First-principles data

| Formula | Space group | Theory | Volume [Å³/atom] | experimental value |
|---|---|---|---|---|
| BiNi$_2$ScY$_4$ | No. 140 | DFT-PBE | 24.6 | - |
| CrLiO$_4$ | No. 63 | DFT (r2SCAN) | 12.6 | - |
| Ta2Ir | I4/mcm | DFT-PBE | 17.6 | - |
| CrSc$_2$MnO$_7$ | No. 12 | DFT (r2SCAN) | 10.1 | - |
| LuOF | No. 62 | r²SCAN+rVV10 | 11.5 | - |
| SrNaP | No. 189 | DFT-PBE | 25.6 | - |
| Al$_4$TeS$_5$ | No. 44 | HSEsol | 24.2 | - |
| ReNiBiO$_6$ | No. 2 | r²SCAN+U | 15.3 | - |
| LuTlOS | No. 164 | r²SCAN+rVV10 | 20.5 | - |
| LiBeSb | F-43m | DFT (r2SCAN) | 17.0 | LiBeSb (P63mc): volume 16.78 Å³/atom (diffraction) |
| ThClF$_3$ | No. 63 | hybrid DFT (HSE06) | 16.6 | - |
| GeSe$_2$O$_6$ | No. 14 | DFT-PBE | 14.9 | - |